Simulation summary

Calculations on orthorhombic calcium bromide (under uniaxial strain of -0.5% in the [010] direction) with GGA-PBE yield an electron effective mass of 0.80 m₀.
With GGA-PBEsol, we obtain for Al3 Ga1 N4 (P4̄m2) (under biaxial strain of -3.6% in the (110) plane, other dimensions fixed) (remark: doubtful) a hole effective mass mh* harmonically averaged over directions of 0.694 m₀.
With MACE-MPA-0 (machine-learned potential), we obtain for O4 Ru1 Sr1 Zn1 (I4mm) an average volume per atom of 13 Å^3/atom.
With r²SCAN+D3(BJ)-ATM, we obtain for Ga2 Ge1 O7 Si1 (Cm) (remark: doubtful) a hole effective mass mh* harmonically averaged over directions of 2.087 m₀.
With GGA-PBEsol, we obtain for CdSbInS4 (I-4) a hole effective mass mh* harmonically averaged over directions of 0.649 m₀.
With PET-OMat-S (machine-learned potential), we obtain for C8 Hf1 Si7 (P3m1) an average volume per atom of 11 Å^3/atom.
With MACE-MPA-0 (machine-learned potential), we obtain for MgCd2S2Se (P3m1) (-2.4% biaxial strain in the (11-20) plane, other dimensions held) an energy difference ΔE with respect to the unstrained lattice of 10.60 meV per atom and an average of the two in-plane principal stresses (tension taken as positive) of -2.800 GPa.
With revPBE+D3(BJ), we obtain for theta-alumina (-2% isotropic strain within the (001) plane) a theoretical minimum direct energy gap of 5.398 eV. Experiment gives unstrained Al2O3 (R-3c) a band gap of 9.0 eV.
Calculations on Bi1 C2 V1 (P6₃mc) with PET-OMAD-S+D3(BJ) (machine-learned potential) (remark: doubtful: it relaxed to a cell whose proportions differ from the given one's by over 8%) yield an average volume per atom of 16 Å^3/atom.
Calculations on Hf2 Mo1 N3 (P3̄m1) (-1.2% isotropic strain within the (0001) plane) with PET-OMAD-S (machine-learned potential) yield an energy difference ΔE with respect to the unstrained lattice of 4.280 meV per atom and an average of the two in-plane principal stresses (tension taken as positive) of -4.655 GPa.
Calculations on As1 In3 P2 (I4̄m2) (+1.6% isotropic strain within the (100) plane) with PET-OMat-S (machine-learned potential) yield an energy difference ΔE with respect to the unstrained lattice of 4.840 meV per atom and an average of the two in-plane principal stresses (tension taken as positive) of 1.731 GPa.
With GGA-PBEsol, we obtain for a two-dimensional structure of Hf1 Se2 Te2 Zr1 (under an in-plane biaxial strain of +1.5%) an energy difference ΔE with respect to the unstrained lattice of 3.112 meV per atom and an average in-plane stress (tensile positive) of 0.923 N/m.
Calculations on Ge1 Ni2 Si1 (Pmm2) (+2% isotropic strain within the (001) plane) with GGA-PBEsol yield a cell parameter a of 3.224 angstrom, a unit cell dimension b of 3.277 angstrom, a lattice parameter c of 4.689 angstrom, a D_calc of 7.310 g/cm3, a mean nearest-neighbour distance of 2.314 angstrom and a shortest Ni–neighbor distance in the first coordination shell of 2.290 angstrom.
With PET-MAD-S 1.6 (machine-learned potential), we obtain for Mo1 N3 W2 (P3m1) (+2% isotropic strain within the (0001) plane) an energy difference ΔE with respect to the unstrained lattice of 8.596 meV per atom and an average of the two in-plane principal stresses (tension taken as positive) of 6.288 GPa.
Calculations on N12 Nb5 Ta5 (P321) (in the Ta₅V₅N₁₂ lattice) with GGA-PBEsol yield a density of electronic states g(E) within roughly 0.4 eV on either side of the Fermi level of 0.260 states/eV per atom.
Calculations on Hf2ZrCN2 (I4mm) with GGA-PBEsol yield a ΔHf of -1.7 eV per atom.